When the (11-20) surface of Al2PAs (R3m) (4.0 Å film) is calculated with HSEsol, the theoretical band gap is 2.81 eV.
We ran DFT (LDA) on the orthorhombic CoPtSi$_2$ (010) surface (Pmc2$_1$) (17.7 Å thick film) (remark: doubtful: it includes the strain energy of another functional's geometry) and found that its E$_{surf}$ is 2.59 J/m².
When the rhombohedral CdHgAsI (11$\bar{2}$0) surface (R3m) (6.9 Å thick film) is calculated with DFT-PBEsol, the E$_{vac}$ − E$_{CBM}$ is 3.84 eV.
When trigonal BaMg$_2$Sb$_2$ (P$\bar{3}$m1) is calculated with DFT-PBE, the atomic volume is 33.1 Å3/atom. Measurements on it find a volume of 31.92 Å³/atom (diffraction).
When the layered hexagonal AlN (10$\bar{1}$0) surface (11.5 Å thick film) is calculated with DFT-PBE, the ionization potential is 4.66 eV. In the lab, AlN (P63mc) shows an ionisation energy of 9.5 eV (air-exposed epitaxial film, unchanged after sputter and anneal, synchrotron ARUPS).
We ran DFT-r2SCAN on Pb$_{In}$ in hexagonal In$_2$GaAlO$_6$ (P$\bar{6}$m2) (on 1 of 6 sublattice sites) and found that its net spin magnetisation per cell is 0.960 μB and its maximum site-projected spin moment is 0.254 μB.
We ran MACE-MPA-0+D3(BJ) (machine-learned potential) on monoclinic Hf$_2$Sn$_2$Se$_7$S (Cm) and found that its G$_{Hill}$ is 17.30 GPa, its Young's modulus E in the Hill approximation is 42.29 GPa, its frequency of the highest optical mode at Γ in the computed cell is 280.6 cm^-1, its excess enthalpy over a mechanical mixture of P3m1 HfSnS$_4$ and P3m1 HfSnSe$_4$ is -8.768 meV/atom and its Poisson's ratio (Voigt–Reuss–Hill average) is 0.222.
We ran DFT-PBEsol on the (001) surface of monoclinic LaTaO4 (P21/c) (11.5 Å film) and found that its E$_{surf}$ is 0.95 J/m².
We ran DFT-r2SCAN on the hexagonal HfReSi (10$\bar{1}$0) surface (P$\bar{6}$2m) (6.0 Å thick film) and found that its E$_{vac}$ − E$_F$ is 4.25 eV.
When monoclinic CsLi$_2$AuS$_2$ (C2/m) is calculated with DFT-PBE, the atomic volume is 32.9 Å3/atom.
When tetragonal HfSiSe (P4/nmm) is calculated with DFT-PBE (remark: doubtful), the c-axis lattice parameter is 9.229 Å. In experiments on it, a = 3.63, c = 8.32 Å.
When Sb$_{Fe}$ in CdI2-type FeBr$_2$ (Sb doping level: 25%) is calculated with rev-vdW-DF2, the DOS near E$_F$ (about ±0.4 eV) is 0.755 states/eV per atom, the spin polarization around the Fermi energy is -99.76 %, the net spin magnetisation per cell is 11 μB and the maximum site-projected spin moment is 3.278 μB.